Task: estimate the hybrid DFT (HSE06) result for huanzalaite (magnesium tungstate).
Answer: a 4.691 Å, b 5.685 Å, unit cell dimension c 4.918 Å, density 6.892 g/cm³, average nearest-neighbour interatomic distance 1.865 Å and β angle of the conventional unit cell 90.67 degrees
In the lab, MgWO4 (P2/c) shows a = 4.689, b = 5.675, c = 4.928 Å (wolframite, powder x-ray diffraction, on the paper's own axes) and a density of 6.89 g/cm³.

Q: What does DFT-PBEsol give for the W-Fe-Pt compound WFePt2 (space group P4/mmm, #123)?
A: The a is 2.717 Å, the unit cell dimension c is 7.735 Å, the density is 18.32 g/cm³, the average nearest-neighbour interatomic distance is 2.693 Å and the average distance from W to its 12 nearest neighbors is 2.750 Å.

Task: estimate the r²SCAN+D3(BJ) result for a sheet of Ni3GeTe2 (two layers, parallel, Te over Te).
Answer: a 3.900 Å, average nearest-neighbour interatomic distance 2.458 Å, vertical distance between the top and bottom atoms 13.91 Å and center-to-center interlayer distance 8.773 Å

Task: estimate the DFT (r2SCAN) result for Pb3SnSe2Te2 (space group Cm).
Answer: a 14.88 Å, b 4.465 Å, unit cell dimension c 7.744 Å, density 7.548 g/cm³, average nearest-neighbour interatomic distance 3.026 Å and β angle of the conventional unit cell 99.36 degrees